Simulation summary

According to HSEsol, Cs2Sb in #62 has an E_form of -0.51 eV/atom.

At the B3LYP level, gurimite (Ba3V2O8) (remark: the highest of several in any direction) shows a νLO(Γ) of 940 cm^-1.

At the SCAN level, L12 NbRh3 shows an E_form of -0.61 eV/atom.

According to BLYP, spinel CuRh2S4 in Fd-3m has a longitudinal sound speed of 5.13 km s⁻¹, a transverse sound velocity vt of 2.57 km s⁻¹ and a Debye temp. of 326 K.

At the LDA level, Ba4Cu3Ge20 in Pm-3n shows a longitudinal sound speed of 4.20 km s⁻¹, a transverse sound velocity vt of 2.20 km s⁻¹ and a Debye temp. of 262 K. When Ba4Cu3Ge20 (Pm-3n) is measured, the Debye temperature is 306 K (clathrate, calorimetric, heat capacity).

At the vdW-DF2 level, Al2SiO4(OH)2 in Pnma shows an E_form of -2.58 eV/atom.

At the revTPSS level, 1T-TiSe2 in P-3m1 shows a mean atomic volume of 21.9 Å^3/atom. In the lab, it shows a volume of 21.80 Å³/atom (diffraction).

At the RPBE level, FeAl in #221 shows a spin moment per Fe atom of 1.29 μB. Experimentally, FeAl (Pm-3m) has an ordered moment of 0 μB (for Fe).

According to r²SCAN, TlCl in Pm-3m has a computed electronic band gap of 2.51 eV. As measured, TlCl (Pm-3m) has a band gap of 3.2 eV (single crystal, luminescence excitation spectra).

At the r²SCAN with independent particles and G0W0's gap, at long wavelengths level, zinc-blende GaP in F-43m (on the r2SCAN structure) shows a real part of the refractive index of 2.95 and a birefringence of 0.000. As measured, it has a refractive index of 3.31 (visible).

According to AM05, Pr3Ga3Ge2O10S3 in P-62c has a cell parameter a of 10.086 Å and a c of 7.376 Å.

According to r²SCANh, Nb5Ga3 in I4/mcm has a mean atomic volume of 16.8 Å^3/atom. In the lab, it shows a volume of 16.78 Å³/atom (diffraction).

According to PBE+D3, Zr2Co in #140 has a net magnetization of 0.00 μ_B/atom.

According to HSEsol, ZrGeO4 in I41/a has a bulk modulus B0 of 246 GPa. Measurements on it find a bulk modulus of 238 GPa (high-pressure angle-dispersive powder X-ray diffraction).

According to SCAN, scheelite-type BaWO4 in I41/a has a mean atomic volume of 16.7 Å^3/atom.

According to HSE06+D3, rock salt CaO in #225 has a computed Eg^dir of 5.72 eV. Measurements on it find a smallest direct gap of 6.88 eV (NaCl type, single crystal, 2 K, direct gap at X point).

According to SCAN, B4C in #8 has a cell parameter a of 8.732 Å, a b-axis length of 5.583 Å, a c of 5.034 Å and a crystallographic angle β of 118.80 degrees.

At the PBE0 level, monoclinic KClO3 in #11 shows a cell parameter a of 4.690 Å, a b-axis length of 5.669 Å, a c of 7.252 Å and a crystallographic angle β of 109.75 degrees. Experiment gives KClO3 (P21/m) a = 4.657, b = 5.591, c = 7.099 Å (single crystal, single-crystal X-ray diffraction, on the paper's own axes).

According to SCAN, C15 LuIr2 has a cell parameter a of 7.400 Å. In experiments on it, a = 7.443 Å (C15).

At the r²SCAN0 level, marcasite FeTe2 shows an E_form of -0.08 eV/atom. As measured, it has a formation enthalpy of -17.3 kcal/mol (ε, 298 K).

According to PET-OMAD, harmonic, on a structure that the potential relaxed and DFT didn't, cubic BAs in F-43m (remark: without LO-TO splitting) has a highest phonon wavenumber at q = 0 (without LO–TO splitting) of 688 cm^-1. As measured, it has a highest zone-centre phonon of 698 cm⁻¹ (zinc blende, single crystal, 294 K, Raman spectroscopy).

At the r²SCAN+D3 level, reedmergnerite (NaSi3BO8) shows a bulk modulus B0 of 79 GPa. Experiment gives NaSi3BO8 (P-1) a bulk modulus of 69 GPa (reedmergnerite, single crystal, high-pressure X-ray diffraction).

At the HSE06 level, CsBiGeS4 in #14 shows a mean atomic volume of 30.6 Å^3/atom. When it is measured, the volume is 28.72 Å³/atom (153 K, diffraction).

At the revTPSS level, UO2 in Fm-3m shows a net magnetization of 0.67 μ_B/atom.